Simulation summary

Formula	Space group	Case	Method	Remark	Result	lab value
NbVO4	Cmmm, No. 65	(001) biaxial strain, ε = +0.5%	PBE	-	theoretical energy band gap 0.0 eV	-
Ge4SSe3	P2_1, No. 4	-	rev-vdW-DF2	-	CBM effective mass 0.24 mₑ	-
LaScO3	P3m1	at 4.5 GPa	GW (G0W0@PBE)	-	theoretical energy band gap 5.4 eV	LaScO3 (Pnma) at ambient pressure: band gap = 6.0 eV (onset of optical conductivity)
CuCdO2	R3m, No. 160	-	PBE	-	mean density of states in a window of roughly ±0.2 eV centred on E_F 0.808 states/eV per atom; mean carrier speed at the Fermi energy 1.810 10⁵ m/s; spin polarization near E_F -34.59 %; maximum local spin moment 0.294 μB	-
Al2YN3	Immm, No. 71	-	r2SCAN	-	theoretical E_g^dir 2.516 eV	-
Ti2ZrPb3O9	P4mm, No. 99	(001) biaxial strain, ε = +1%	HSE06	-	theoretical energy band gap 2.9 eV	-
LiScO2 (lithium scandium oxide)	P4_12_12, No. 92	-	PBEsol	-	elastic stiffness coefficient c13 57.38 GPa; elastic stiffness coefficient c33 122.5 GPa; elastic stiffness coefficient c44 30.35 GPa; Poisson's ratio (Voigt–Reuss–Hill average) 0.369	-
KBiZr2O6	Pmm2	-	r2SCAN	doubtful: it includes the strain energy of another functional's geometry	formation energy per atom -2.9 eV atom⁻¹	-
FeS (iron monosulfide)	I-4m2, No. 119	-	LDA	doubtful: the cells may be in different spin or electronic states, so their differences needn't come from the stated change	mean density of states in a window of roughly ±0.4 eV centred on E_F 0.865 states/eV per atom; maximum zone-centre phonon frequency ω_max of the modelled cell 486.1 1/cm	-
TiSnS4	P-3m1	-1.2% biaxial strain in the (0001) plane	PBE+D3(BJ)	without LO-TO splitting	highest-frequency Γ mode without LO–TO splitting 381 1/cm	-
Co3Au3Sn2	Amm2	-2% uniaxial strain along [100]	MACE-MPA-0 (machine-learned potential)	-	total energy per atom referenced to zero strain 0.863 meV per atom; uniaxial stress (tension positive) -0.893 GPa	-
Ba2OI2	Ibam, No. 72	(001) biaxial strain, ε = -2.25%	HSE06@PBE	-	theoretical energy band gap 4.3 eV	-
orthorhombic perovskite caesium lead chloride	-	at the lattice parameters of CsPbBr3	PBE	-	theoretical E_g^dir 3.505 eV	-
InKBrI	R3m, No. 160	at a pressure of 1.5 GPa	PBE	-	CBM effective mass 0.40 mₑ	-
AlBaSi	P-6m2, No. 187	-	r2SCAN	-	frequency of the lowest Γ-point optical mode (negative values denote imaginary frequencies) 117.9 1/cm	-
NiCu	Pm-3m	-	PBE	-	D_calc 8.869 g cm⁻³; mean nearest-neighbor separation 2.459 Å; a 2.839 Å; average Cu-site bond length (8 nearest neighbors) 2.459 Å	-